- Cs2RbYF6 (space group Fm-3m): GGA-PBE volume 23.5 Å³ per atom; vs lab value: volume 22.29 Å³/atom (diffraction)
- Ag3In3SnSb (space group Pm), -1.2% biaxial strain in the (010) plane: LDA volume 22.4 Å³ per atom
- orthorhombic CoPtPdZn (space group Pmm2), -2% biaxial strain parallel to (100): SevenNet-l3i5 (machine-learned potential) volume 14.0 Å³ per atom
- orthorhombic InGaAl2N4 (space group Pmm2): r²SCAN volume 11.8 Å³ per atom
- rhombohedral Al2PAs (space group R3m), +1.2% biaxial strain parallel to (0001): GGA-PBE volume 22.6 Å³ per atom
- monoclinic Cd4S2SeTe (space group C2/m): GGA-PBEsol volume 22.0 Å³ per atom
- B1 zinc(II) sulfide: GGA-PBE volume 16.6 Å³ per atom; vs lab value: ZnS (P63mc): volume 19.81 Å³/atom (diffraction)
- trigonal GeSc4Te7 (space group P-3m1): rev-vdW-DF2 volume 29.2 Å³ per atom